First-principles data

Pd$_{4}$W(001) surface (space group I4/m, No. 87), 9.6-Å-thick slab by HSE06 hybrid DFT (remark: doubtful: it includes the strain energy of another functional's geometry) => specific surface energy 2.16 J/m^2
TaSe2 (space group R-3m), sheet, 3 layers by HSE06+D3(BJ) => work function φ 4.75 eV; vs expt.: TaSe2 (P63/mmc): work function = 5.5 eV (film, 4 layers, in-situ ultraviolet photoemission)
Fe2P2O7 (space group C2/m), (010) surface, 11.9 Å film by r2SCAN meta-GGA => average nearest-neighbor distance 1.613 angstrom, distance between the top and bottom atomic planes of the slab 10.84 angstrom, minimum distance between any two atoms 1.507 angstrom
CoBaP$_{2}$O$_{7}$ (space group P$\bar{1}$, No. 2), $\mathrm{Si_{P}}$ (site 1 of 2), 1 out of 12 by DFT (PBEsol) => ΔE$_{sub}$ -0.45 eV
OsKF$_{6}$ (space group R$\bar{3}$m, No. 166) by DFT-LDA => net spin moment 0.38 μB per atom
Ag3AuSe2 (space group R32), (10-10) surface, 8.4 Å film by MS-B86bl => electron affinity 4.74 eV
Al$_{5}$Cu (space group P$\bar{3}$m1, No. 164), $\mathrm{Pb_{Al}}$ (site 3 of 3), 1 out of 20 by DFT-LDA => density of states within about 0.4 eV of the Fermi energy 0.391 states/eV per atom
CdZnTe2 (space group Pmc21), (010) surface, 7.7 Å film by HSE06 hybrid DFT => calculated E$_{g}$ 2.42 eV
MnRbCs$_{2}$O$_{4}$(100) surface (space group Imm2, No. 44), 15.7-Å-thick slab by r2SCAN+rVV10 => largest on-site spin moment 1.540 μB
Mo$_{2}$WS$_{5}$Te (space group P3m1, No. 156), neutral $\mathrm{V_{S}}$ (site 1 of 5), 36-atom simulation cell by rVV10 => calculated highest occupied to lowest unoccupied eigenvalue gap 0.000 eV
In$_{2}$YBa (space group P4/mmm, No. 123) by DFT (PBEsol) => formation energy -0.50 eV per atom
Zn$_{2}$OSe (space group I$\bar{4}$2d, No. 122), $\mathrm{S_{Se}}$, 1 out of 8 by DFT (PBEsol) => ΔE$_{sub}$ -0.36 eV
IrCo2 (space group C2/m), (001) surface, 5.8 Å film by PBEsol+SOC => net spin moment 1.27 μB per atom
Nb$_{5}$Ta$_{3}$(110) surface (space group P4/mmm, No. 123), 6.9-Å-thick slab by r2SCAN+D3(BJ)-ATM (remark: doubtful: it includes the strain energy of another functional's geometry) => specific surface energy 2.59 J/m^2
(100)-oriented tetragonal PrMn₂Ge₂ surface (space group I4/mmm), 3.9 Å film by DFT (PBEsol) => work function φ 4.04 eV
In5Ga3Se7S (space group P1), Cd substituting for Ga (site 2 of 3), 1 in 6 by MS-B86bl (remark: doubtful: the moment doesn't fit the electron count, so bands are partly filled on this k-mesh) => calculated largest energy gap near the Fermi level 0.428 eV, calculated highest occupied to lowest unoccupied eigenvalue gap 0.000 eV